Nb4AlC3 [P63/mmc] / LDA / orientation-averaged shear modulus G: 160 GPa / orientation-averaged Young's modulus: 392 GPa / polycrystalline Poisson's ratio ν: 0.226 / elastic stiffness coefficient c11: 464 GPa / elastic stiffness coefficient c12: 138 GPa / elastic stiffness coefficient c13: 146 GPa; vs experiment: shear modulus = 127 GPa (413 MAX phase), Young's modulus = 306 GPa, Poisson's ratio = 0.2 (413 MAX phase)
hcp Y [P63/mmc, no. 194] / BLYP / orientation-averaged shear modulus G: 23.9 GPa / orientation-averaged Young's modulus: 59.7 GPa / polycrystalline Poisson's ratio ν: 0.248 / elastic stiffness coefficient c11: 71.1 GPa / elastic stiffness coefficient c12: 23.3 GPa / elastic stiffness coefficient c13: 22.6 GPa; vs experiment: shear modulus = 25.4 GPa (low reliability), Young's modulus = 65 GPa, Poisson's ratio = 0.265 (derived from other measured elastic data), C11 = 78 GPa, C12 = 28.5 GPa (single crystal, 300 K), C13 = 20 GPa (hexagonal, single crystal, 298 K)
ferroelectric LiNbO3 / GGA-PBE / orientation-averaged shear modulus G: 54.9 GPa / orientation-averaged Young's modulus: 140 GPa / polycrystalline Poisson's ratio ν: 0.273 / elastic stiffness coefficient c11: 182 GPa / elastic stiffness coefficient c12: 57.7 GPa / elastic stiffness coefficient c13: 58.4 GPa; vs experiment: shear modulus = 66.2 GPa (trigonal, single crystal, 293 K, Hill average of single-crystal constants, adiabatic, resonance), Young's modulus = 170 GPa, Poisson's ratio = 0.25, C11 = 203 GPa (single crystal, constant field), C12 = 53 GPa (single crystal, constant field), C13 = 72 GPa
cubic SrTiO3 / r2SCAN0 / orientation-averaged shear modulus G: 133 GPa / orientation-averaged Young's modulus: 329 GPa / polycrystalline Poisson's ratio ν: 0.234 / elastic stiffness coefficient c11: 381 GPa / elastic stiffness coefficient c12: 118 GPa / elastic stiffness coefficient c13: 118 GPa; vs experiment: shear modulus = 117 GPa (perovskite, isotropic aggregate value), Young's modulus = 285 GPa, Poisson's ratio = 0.236, C11 = 315.6 GPa (cubic, single crystal, 298 K), C12 = 102.7 GPa (single crystal, 300 K)
K2Ca(CO3)2 [R-3m, no. 166] / HSE06 / orientation-averaged shear modulus G: 23.3 GPa / orientation-averaged Young's modulus: 59.7 GPa / polycrystalline Poisson's ratio ν: 0.281 / elastic stiffness coefficient c11: 117 GPa / elastic stiffness coefficient c12: 35.2 GPa / elastic stiffness coefficient c13: 24.4 GPa
LiF [Fm-3m] / optB86b-vdW / orientation-averaged shear modulus G: 53.2 GPa / orientation-averaged Young's modulus: 128 GPa / polycrystalline Poisson's ratio ν: 0.198 / elastic stiffness coefficient c11: 126 GPa / elastic stiffness coefficient c12: 42.6 GPa / elastic stiffness coefficient c13: 42.6 GPa; vs experiment: shear modulus = 48.46 GPa (rock salt, 297 K, adiabatic, Hill average from single-crystal constants, resonance), Young's modulus = 116 GPa (cubic, 293 K, polycrystal average from single-crystal data), Poisson's ratio = 0.22 (rocksalt, single crystal), C11 = 111.2 GPa (single crystal, 300 K), C12 = 47 GPa (single crystal, Brillouin scattering)
BaB6 [Pm-3m, no. 221] / vdW-DF3-opt2 / orientation-averaged shear modulus G: 135 GPa / orientation-averaged Young's modulus: 312 GPa / polycrystalline Poisson's ratio ν: 0.156 / elastic stiffness coefficient c11: 396 GPa / elastic stiffness coefficient c12: 28.6 GPa / elastic stiffness coefficient c13: 28.6 GPa; vs experiment: Young's modulus = 385.4 GPa (293 K)
zincblende CdTe / HSE06+D3 / orientation-averaged shear modulus G: 14.2 GPa / orientation-averaged Young's modulus: 38.7 GPa / polycrystalline Poisson's ratio ν: 0.360 / elastic stiffness coefficient c11: 56.9 GPa / elastic stiffness coefficient c12: 40.6 GPa / elastic stiffness coefficient c13: 40.6 GPa; vs experiment: shear modulus = 14.2 GPa, Young's modulus = 38.4 GPa, Poisson's ratio = 0.4, C11 = 53.51 GPa (zincblende, 298 K), C12 = 36.5 GPa (zinc blende)
hexagonal close-packed Tm / r2SCAN+D4 / orientation-averaged shear modulus G: 33.4 GPa / orientation-averaged Young's modulus: 80.7 GPa / polycrystalline Poisson's ratio ν: 0.208 / elastic stiffness coefficient c11: 94.5 GPa / elastic stiffness coefficient c12: 32.6 GPa / elastic stiffness coefficient c13: 17.9 GPa; vs experiment: shear modulus = 30.5 GPa (CRC handbook value), Young's modulus = 74 GPa (hexagonal), Poisson's ratio = 0.213 (polycrystal, 295 K), C11 = 92.5 GPa (ultrasonic velocities at room temperature), C12 = 33.5 GPa (ultrasonic velocities at room temperature)
hexagonal close-packed Zn / optB86b-vdW / orientation-averaged shear modulus G: 40.5 GPa / orientation-averaged Young's modulus: 102 GPa / polycrystalline Poisson's ratio ν: 0.260 / elastic stiffness coefficient c11: 189 GPa / elastic stiffness coefficient c12: 52.7 GPa / elastic stiffness coefficient c13: 49.1 GPa; vs experiment: shear modulus = 37.9 GPa, Young's modulus = 105 GPa (hcp), Poisson's ratio = 0.249 (hcp, polycrystal, 293 K), C11 = 161 GPa (hcp, single crystal, 298 K), C12 = 34.2 GPa (hcp), C13 = 50.1 GPa (hcp, single crystal, 298 K)
GdB6 [Pm-3m] / optB86b-vdW / orientation-averaged shear modulus G: 96.3 GPa / orientation-averaged Young's modulus: 243 GPa / polycrystalline Poisson's ratio ν: 0.262 / elastic stiffness coefficient c11: 465 GPa / elastic stiffness coefficient c12: 23.2 GPa / elastic stiffness coefficient c13: 23.2 GPa; vs experiment: Young's modulus = 209 GPa (polycrystal, 96.7% dense), C11 = 467 GPa (single crystal, 200 K, ultrasonic), C12 = 51 GPa (single crystal, 200 K, ultrasonic)
spinel ZnCr2S4 [Fd-3m] / rVV10 / orientation-averaged shear modulus G: 39.8 GPa / orientation-averaged Young's modulus: 104 GPa / polycrystalline Poisson's ratio ν: 0.303 / elastic stiffness coefficient c11: 131 GPa / elastic stiffness coefficient c12: 66.7 GPa / elastic stiffness coefficient c13: 66.7 GPa